{"compound": "monoclinic InAlSc6Y2N10", "space_group": "Pm, No. 6", "method": "PBEsol", "remark": "doubtful", "mean electron mass [electron masses]": 0.31}
{"compound": "monoclinic ZrHf3S5Se3", "space_group": "Pm, No. 6", "system": "2D form, layer count 2", "method": "r2SCAN+rVV10", "electron affinity [eV]": 5.2}
{"compound": "4H-Cu", "space_group": "P63/mmc", "system": "(0001) surface, 10.4 Å film", "method": "PBE", "calculated band gap [eV]": 0.0, "measured": "bulk Cu (Fm-3m): band gap = 0 eV (a metal, no gap)"}
{"compound": "monoclinic PdFeAs2Se2", "space_group": "P2_1, No. 4", "method": "MACE-MPA-0 (machine-learned potential)", "remark": "without LO-TO splitting", "top optical phonon [cm⁻¹]": 231}
{"compound": "HfTi3N2", "space_group": "Amm2", "system": "(010) surface, 6.9 Å film", "method": "PBEsol", "density of states within about 0.2 eV of the Fermi level [states/eV per atom]": 0.840}
{"compound": "CaAgNiP2", "space_group": "I-4m2", "system": "(100) surface, 8.1 Å film", "method": "PBE", "remark": "doubtful: it includes the strain energy of another functional's geometry", "surface energy [J/m²]": 0.8}
{"compound": "monoclinic Al2GaBAs4", "space_group": "Pm, No. 6", "system": "Si_B, substituted fraction x = 1/4", "method": "PBE+D3(BJ)", "remark": "doubtful", "net spin moment of the cell [μB]": 0.480, "largest spin moment on one atom [μB]": 0.128}
{"compound": "MoSeTe", "space_group": "P-6m2", "method": "r2SCAN", "calculated widest gap near the Fermi level [eV]": 0.672, "calculated gap between filled and empty levels [eV]": 0.672}